r2SCAN predicts that FeO2H (No. 198) has a formation energy from the elements of -1.3 eV/atom. As measured, FeO2H (phase not stated) has a formation enthalpy of -1.448 eV/atom (298 K).
r2SCAN+rVV10 gives CoK2As2 (No. 63) an electronic density of states at the Fermi level N(E_F) of 0.278 per eV per atom.
r2SCAN gives W2HfN4 (No. 58) a formation energy from the elements of -1.1 eV/atom.
r2SCAN predicts that VGdSrO4 (No. 107) has a density ρ of 6.65 g/cm^3, an energy relative to competing phases of 24 meV per atom, a cohesive energy per atom of 6.29 eV/atom and an electronic density of states at the Fermi level N(E_F) of 0.13 per eV per atom.
PBE predicts that ScSr2BaSe4Cl (No. 140) has a density ρ of 4.47 g/cm^3, an energy relative to competing phases of 79 meV per atom and a cohesive energy per atom of 4.35 eV/atom.
r2SCAN gives SnInSr (No. 194) a formation energy from the elements of -0.6 eV/atom.
r2SCAN predicts that ScCo (Pm-3m) has a density ρ of 5.58 g/cm^3, an energy relative to competing phases of -78 meV per atom, a cohesive energy per atom of 4.67 eV/atom and an electronic density of states at the Fermi level N(E_F) of 0.28 per eV per atom.
r2SCAN predicts that AlNi2Si (No. 26) has a density ρ of 5.82 g/cm^3, an energy relative to competing phases of 135 meV per atom, a cohesive energy per atom of 4.84 eV/atom and an electronic density of states at the Fermi level N(E_F) of 0.22 per eV per atom.
r2SCAN gives AlCo3Y2 (No. 194) a formation energy from the elements of -0.2 eV/atom.
PBE0 gives Lu3BO6 (No. 189) a calculated electronic band gap of 5.7 eV.
r2SCAN gives Ti3Zr3B2S4 (No. 156) a density ρ of 5.10 g/cm^3, an energy relative to competing phases of 62 meV per atom, a cohesive energy per atom of 6.06 eV/atom and an electronic density of states at the Fermi level N(E_F) of 0.36 per eV per atom.
HSE06 gives In2ZnS4 (No. 156) a calculated minimum direct energy gap of 1.07 eV. As measured, In2ZnS4 (hexagonal, P63mc) has a band gap of 2.5 eV (powder, 300 K, UV-Vis diffuse reflectance).
r2SCAN predicts that Ru4Pr8I3 (No. 166) has an average volume per atom of 33 Å³/atom.
PBE predicts that Co4FeMnSi2 (No. 123) has a largest local moment of 3.04 Bohr magnetons, a saturation magnetization of 1.42 T, an abs((N_↑ − N_↓)/(N_↑ + N_↓)) at E_F of 58 % and an E(lowest non-FM order) − E(FM) of 89 meV per magnetic atom. Measurements on Co2Fe0.5Mn0.5Si (alloy, Heusler, Fm-3m) find a saturation moment per atom of 1.38 μB (epitaxial film, SQUID magnetometry).
r2SCAN gives Mg5Gd (No. 216) a largest local moment of 7.53 Bohr magnetons, a saturation magnetization of 0.00 T, an abs((N_↑ − N_↓)/(N_↑ + N_↓)) at E_F of 0.0 % and an E(lowest non-FM order) − E(FM) of -60 meV per magnetic atom.
PBE predicts that EuMoCN (R3m) has an average volume per atom of 13 Å³/atom.
r2SCAN+rVV10 gives CuSe2Br6 (P-1) a formation energy from the elements of -0.2 eV/atom.
r2SCAN gives Rh2MnMg (No. 123) a formation energy from the elements of -0.5 eV/atom.
r2SCAN predicts that InCu2Ti2 (No. 139) (NM calculation) has a formation energy from the elements of -0.1 eV/atom.
r2SCAN+U predicts that MoBrF2 (I41/amd) has a formation energy from the elements of -2.1 eV/atom.
HSE06 gives HfPbBa2O6 (No. 127) a formation energy from the elements of -2.6 eV/atom.
r2SCAN+rVV10 predicts that AlNaS2 (No. 122) has a formation energy from the elements of -1.4 eV/atom.
PBEsol+DMFT at 600 K with a fixed double counting, paramagnetic gives Ni4KSe3 (No. 123) (double counting: fixed, kelvin: 600) a DMFT spectral gap in the paramagnetic state of 0.0 eV, a m*/m_DFT from DMFT of 1.7, a DMFT electronic specific heat coefficient per formula unit of 24.7 mJ/(mol K²), a max. long-lived local moment m_z (DMFT, PM phase) of 0.2 Bohr magnetons and a max. local √⟨m_z²⟩ (DMFT) of 1.02 Bohr magnetons.
r2SCANh predicts that Ti2Lu5LiO12 (No. 9) has a density ρ of 8.52 g/cm^3.